Calculated properties

When B₆N₅P (Cm) (+1% biaxial strain in the (010) plane) is calculated with r²SCAN, the volume is 6.9 Å³ per atom.
We ran MACE-MPA-0 (machine-learned potential) on CuZn2O3 (P3m1) and found that its volume is 12.2 Å³ per atom.
When La3AgSiS7 (P63) (-1.5% uniaxial strain along [0001]) is calculated with GGA-PBEsol, the volume is 22.0 Å³ per atom. In the lab, unstrained La3AgSiS7 (P63) shows a volume of 22.67 Å³/atom (293 K, diffraction).
We ran GGA-PBEsol on ZrNbBa₂O₆ (P4/mmm) (-1.5% biaxial strain in the (100) plane) and found that its volume is 13.9 Å³ per atom.
When ordered Ca₀.₅Sr₀.₅TiO₃ (Amm2) (-2% biaxial strain in the (001) plane) is calculated with r2SCAN+D3(BJ)-ATM, the volume is 11.4 Å³ per atom.
When Au₃EuBe₇ (R3̄c) is calculated with PBE+U, the volume is 14.5 Å³ per atom.
When ordered Ge₀.₂₅Si₀.₇₅O₂ (Immm) (-3% uniaxial strain along [010]) is calculated with rigid-ion Morse (force field), the volume is 8.5 Å³ per atom.
When Ta2Nb4C3 (Cm) is calculated with r²SCAN, the volume is 14.0 Å³ per atom.
When LiGaO2 (Pna21) (-1.5% uniaxial strain along [010]) is calculated with GGA-PBEsol, the volume is 10.7 Å³ per atom. In the lab, unstrained LiGaO2 (Pna21) shows a volume of 10.75 Å³/atom (diffraction).
We ran PBEsol+D3(BJ) on RbN₂ (I4/mmm) and found that its volume is 20.0 Å³ per atom.
We ran GGA-PBE on BaSi (barium monosilicide) (Cmcm) (+1.5% biaxial strain in the (001) plane) and found that its volume is 32.6 Å³ per atom. Experiment gives unstrained BaSi (Cmcm) a volume of 30.97 Å³/atom (diffraction).
We ran RPBE on InAg₂Lu (Fm3̄m) and found that its volume is 21.6 Å³ per atom.
When Al₄N₃F₃ (C2) is calculated with LDA, the volume is 9.4 Å³ per atom.
We ran SevenNet-l3i5 (machine-learned potential) on fcc gold (at 2 GPa) and found that its volume is 17.9 Å³ per atom. In experiments on Au (Fm-3m) at ambient pressure, the volume is 16.88 Å³/atom (293 K, diffraction).
We ran GGA-PBEsol on NbTaO₅ (Pm) and found that its volume is 13.8 Å³ per atom.
We ran PBE+D3(BJ) on ordered GaTe₀.₂₅Se₀.₇₅ (P3m1) and found that its volume is 25.9 Å³ per atom.